Q: What does GGA-PBEsol give for NaCl-type MgSe?
A: The volume is 20.2 Å³/atom.

Q: What does EAM (force field) give for FeCoPtNi (space group R3m)?
A: The volume is 11.9 Å³/atom.

Task: estimate the rigid-ion Morse (force field) result for BaO6SrZr2 (space group No. 123).
Answer: volume 14.6 Å³/atom

Task: estimate the GGA-PBE result for defect chalcopyrite Al2CdS4.
Answer: volume 23.3 Å³/atom
In experiments on it, the volume is 22.82 Å³/atom (diffraction).

Q: What does GGA-PBE give for cubic CsPbF3 (space group Pm-3m)?
A: The volume is 23.5 Å³/atom.
Experiment gives CsPbF3 (Pm-3m) a volume of 21.77 Å³/atom (diffraction).

Q: What does GGA-PBEsol give for FeMnNi (space group No. 107) (remark: doubtful)?
A: The volume is 10.4 Å³/atom.

Task: estimate the GGA-PBEsol result for AsIn4N2Sb (space group No. 25) (periodic 2/2 multilayer).
Answer: volume 22.3 Å³/atom

Task: estimate the GGA-PBE result for Ni2Pd2SSeTe2 (space group No. 156) (periodic 2/2 multilayer).
Answer: volume 18.3 Å³/atom

Q: What does GGA-PBEsol give for CoLa2MnSi2 (space group No. 115)?
A: The volume is 19.3 Å³/atom.

Q: What does PET-OMAD-S (machine-learned potential) give for η-AuSn4 (space group No. 68)?
A: The volume is 24.8 Å³/atom.
As measured, AuSn4 (Aea2) has a volume of 24.84 Å³/atom (diffraction).

Q: What does PET-OMat-S (machine-learned potential) give for MnPtTeSe (space group Pmma) (1 + 1 superlattice) (remark: not the ground state; doubtful: it relaxed to a cell whose proportions differ from the given one's by over 8%)?
A: The volume is 21.7 Å³/atom.

Task: estimate the GGA-PBEsol result for GeHfSiV (space group No. 25).
Answer: volume 15.7 Å³/atom

Q: What does PET-OMat-S (machine-learned potential) give for CoFeMn (space group No. 107)?
A: The volume is 11.5 Å³/atom.

Q: What does MACE-MPA-0 (machine-learned potential) give for beta-As2Mg3 (space group No. 164)?
A: The volume is 21.9 Å³/atom.
When As2Mg3 (Pn-3m) is measured, the volume is 22.70 Å³/atom (diffraction).

Q: What does GGA-PBE give for GeSiSn2 (space group No. 10) (periodic 1/1 multilayer)?
A: The volume is 29.1 Å³/atom.

Task: estimate the PET-OMat-S (machine-learned potential) result for AsMn (space group No. 62).
Answer: volume 14.1 Å³/atom

Task: estimate the AM05 result for InSSeTa (space group No. 25) (periodic 3/3 multilayer).
Answer: volume 22.1 Å³/atom

Q: What does MACE-MPA-0 (machine-learned potential) give for CoCu3NiPt (space group No. 156) (periodic 1/1 multilayer)?
A: The volume is 12.5 Å³/atom.

Q: What does r²SCAN give for C4HfMoZr2 (space group No. 8)?
A: The volume is 12.8 Å³/atom.

Task: estimate the r2SCAN+D3(BJ) result for WSiGe (space group Cmme) (2 + 2 superlattice).
Answer: volume 14.0 Å³/atom

Q: What does r²SCAN give for Mo3Nb (space group No. 166)?
A: The volume is 16.2 Å³/atom.

Q: What does r²SCAN give for Mo2Ta (space group No. 69)?
A: The volume is 16.3 Å³/atom.

Q: What does GGA-PBEsol give for Mn3InC (space group Pm-3m)?
A: The volume is 11.5 Å³/atom.

Q: What does GGA-PBEsol give for MoN2W (space group No. 156) (periodic 4/4 multilayer)?
A: The volume is 9.9 Å³/atom.